We ran a calculation of Ce³⁺'s light (PBEsol ΔSCF and a learned potential's force constants) on fluorite CaF₂ and found that its width of each of Ce³⁺'s two emission bands at 300 K is 124 meV. When Ca₂(PF₆)₂ClF [P1̄, #2] is calculated with a calculation of Ce³⁺'s light (PBEsol ΔSCF and a learned potential's force constants), the width of each of Ce³⁺'s two emission bands at 300 K is 159 meV. When La₂BrClF₄ [R3m, #160] is calculated with a calculation of Ce³⁺'s light (PBEsol ΔSCF and a learned potential's force constants), the width of each of Ce³⁺'s two emission bands at 300 K is 318 meV. When Sr₂P₂O₇ [C2/c, #15] is calculated with a calculation of Ce³⁺'s light (PBEsol ΔSCF and a learned potential's force constants), the width of each of Ce³⁺'s two emission bands at 300 K is 231 meV. When cubic perovskite CsCaF3 [Pm-3m] is calculated with a calculation of Ce³⁺'s light (PBEsol ΔSCF and a learned potential's force constants), the width of each of Ce³⁺'s two emission bands at 300 K is 283 meV.